Computed values

## Cd$_{2}$Rh$_{3}$Ba (No. 191)
PET-OMAD-S (machine-learned potential) results
volume: 19.9 A^3/atom

## Sr2SnF8 (C2/m)
revTPSS results
volume: 16.1 A^3/atom

## Hg$_{2}$PoTe (No. 123), +1% [110] uniaxial strain
PET-MAD-S 1.6 (machine-learned potential) results
volume: 29.4 A^3/atom

## HfAu2 (I4/mmm), at 9 GPa
WC results
volume: 17.4 A^3/atom

## IrCo4Al5 (P4/mmm)
PET-OMat-S (machine-learned potential) results
volume: 12.1 A^3/atom

## ordered Hg$_{0.5}$Zn$_{0.5}$S$_{0.5}$Se$_{0.5}$ (No. 186)
r²SCAN results
volume: 24.4 A^3/atom

## Cu$_{3}$AsSeS$_{3}$ (No. 40)
r²SCAN results
volume: 18.9 A^3/atom

## SnPd$_{5}$As$_{2}$ (No. 71)
r²SCAN results
volume: 17.0 A^3/atom

## Mn$_{3}$B$_{4}$ (No. 71), biaxially strained by -2.4% in the (100) plane
MACE-MPA-0 (machine-learned potential) results
volume: 7.3 A^3/atom
measured: unstrained Mn3B4 (Immm): volume = 8.24 Å³/atom (diffraction)

## C$_{8}$H$_{8}$Br$_{4}$ (No. 14), pressurized to 0.5 GPa
HSE06+D3(BJ) results
volume: 12.6 A^3/atom
measured: C8H8Br4 (P21/c) at ambient pressure: volume = 13.40 Å³/atom (173 K, diffraction)

## AuLa$_{3}$N$_{3}$ (No. 123), +1.5% [100] uniaxial strain
r²SCAN results
volume: 18.6 A^3/atom

## CdZn7O8 (P3m1), -2% biaxial strain in the (11-20) plane
PBEsol results
volume: 12.1 A^3/atom

## In$_{2}$AlPdRh$_{2}$Zr$_{3}$ (No. 38), biaxially strained by +2% in the (001) plane
HSE06 results
volume: 18.8 A^3/atom

## Pt$_{2}$NbLi (No. 123)
PET-OMAD-S (machine-learned potential) results
volume: 14.3 A^3/atom

## VN (No. 139)
MACE-MPA-0 (machine-learned potential) results
volume: 8.4 A^3/atom
measured: VN (Fm-3m): volume = 8.79 Å³/atom (diffraction)

## PbCuDy (No. 216)
PBEsol results
volume: 22.9 A^3/atom

## BiNbO4 (Cmc21)
r²SCAN results
volume: 13.9 A^3/atom
measured: BiNbO4 (P-1): volume = 13.55 Å³/atom (diffraction)

## TaTiBa$_{2}$O$_{6}$ (No. 225), pressurized to 4.5 GPa
r²SCAN-L results
volume: 13.0 A^3/atom

## PtHfS$_{3}$Te (No. 156), +3% [0001] uniaxial strain
r²SCAN+rVV10 results
volume: 23.5 A^3/atom

## SbInO3 (Pnma)
PET-OMAD-S (machine-learned potential) results
volume: 13.3 A^3/atom

## Ta$_{2}$Ba$_{3}$O$_{3}$S$_{4}$ (No. 173)
LDA results
volume: 21.8 A^3/atom

## Al$_{4}$InBAs$_{6}$ (No. 156)
r²SCAN results
volume: 22.3 A^3/atom

## HfZr3Co4Ni4In4 (P-43m)
r²SCAN results
volume: 15.6 A^3/atom

## ZnCu$_{2}$GeS$_{3}$Te (No. 39)
PBEsol results
volume: 20.1 A^3/atom

## Sn$_{2}$CaS$_{3}$ (No. 164), pressurized to 1.5 GPa
PET-MAD-S 1.6 (machine-learned potential) results
volume: 23.9 A^3/atom

## CoPd (R-3m), at 9 GPa
MACE-MPA-0 (machine-learned potential) results
volume: 12.9 A^3/atom

## chalcopyrite CuBSe2 (I-42d)
r²SCAN results
volume: 16.9 A^3/atom

## WN (No. 109)
LDA+SOC results
volume: 9.9 A^3/atom
measured: WN (P-6m2): volume = 10.23 Å³/atom (diffraction)

## Pd$_{3}$Te$_{8}$ (No. 148)
r²SCAN results
volume: 25.6 A^3/atom

## Al$_{4}$Ga$_{3}$P$_{6}$As (No. 160)
PBEsol results
volume: 20.7 A^3/atom

## lapieite (NiCuSbS$_{3}$)
PBEsol results
volume: 17.8 A^3/atom

## Nb$_{4}$P$_{5}$ (No. 87), biaxially strained by -0.5% in the (001) plane
GAM results
volume: 15.8 A^3/atom